{"compound": "InB₃N₄", "space_group": "No. 25", "method": "DFT (LDA)", "N(E) within ~0.2 eV of EF [states/eV per atom]": 0.121}
{"compound": "WTi3Se5TeS2", "space_group": "P3m1", "system": "+4.5% shear strain between [1-100] and [0001]", "method": "DFT (LDA)", "remark": "doubtful: it includes the strain energy of another functional's geometry", "E_strain [meV atom⁻¹]": -0.054}
{"compound": "PdNiGe", "space_group": "P63/mmc", "method": "DFT-PBEsol", "ρ [g cm⁻³]": 9.938, "average distance from each atom to its closest neighbor [Å]": 2.484, "a [Å]": 4.186, "lattice parameter c [Å]": 5.235, "Pd-site bond length averaged over the 11 nearest neighbours [Å]": 2.634, "measured": "PdNiGe (PbFCl type, P4/nmm): density = 9.74 g/cm³ (X-ray density, X-ray diffraction)"}
{"compound": "PbSn", "space_group": "No. 156", "method": "DFT-PBE", "N(E) within ~0.2 eV of EF [states/eV per atom]": 0.454}
{"compound": "NiPdSi₂", "space_group": "No. 4", "system": "+4.5% (100) biaxial strain, out-of-plane dimension fixed", "method": "DFT-PBEsol", "N(E) within ~0.2 eV of EF [states/eV per atom]": 0.295, "E_strain [meV atom⁻¹]": 48.23, "average in-plane stress (tensile positive) [GPa]": 11.35}
{"compound": "Mn₂P₂S₃Se₃", "space_group": "No. 146", "method": "vdW-DF-cx", "conduction-band effective mass [m_0]": 1.71}
{"compound": "ZrTiNb₄N₆", "space_group": "No. 5", "system": "P = 9 GPa", "method": "DFT-r2SCAN", "a [Å]": 5.439, "b-axis lattice constant [Å]": 9.125, "lattice parameter c [Å]": 5.331, "ρ [g cm⁻³]": 7.852, "average distance from each atom to its closest neighbor [Å]": 2.138, "smallest first-neighbour distance of titanium [Å]": 2.104}
{"compound": "hexagonal indium mononitride", "system": "under biaxial strain of +1% in the (0001) plane", "method": "DFT-PBEsol", "cell volume per atom [Å³/atom]": 16, "measured": "unstrained InN (P63mc): volume = 15.39 Å³/atom (diffraction)"}
{"compound": "HfZr3O8", "space_group": "Pmm2", "system": "+0.8% biaxial strain in the (100) plane", "method": "PET-OMat-S (machine-learned potential)", "cell volume per atom [Å³/atom]": 12}
{"compound": "rock-salt lead monotelluride", "space_group": "No. 225", "system": "under biaxial strain of -1% in the (110) plane", "method": "MACE-MPA-0 (machine-learned potential)", "cell volume per atom [Å³/atom]": 35, "measured": "unstrained PbTe (Fm-3m): volume = 33.90 Å³/atom (diffraction)"}
{"compound": "LiBiSn₂O₆", "space_group": "No. 123", "method": "DFT-PBEsol", "remark": "doubtful", "reciprocal of the direction-averaged inverse hole effective mass [m_0]": 1.563}
{"compound": "GaAlSb₂", "space_group": "No. 8", "system": "uniaxial strain ∥ [001]: +0.8%", "method": "PET-OMAD-S (machine-learned potential)", "E_strain [meV atom⁻¹]": 0.348, "uniaxial stress (tension positive) [GPa]": 0.489}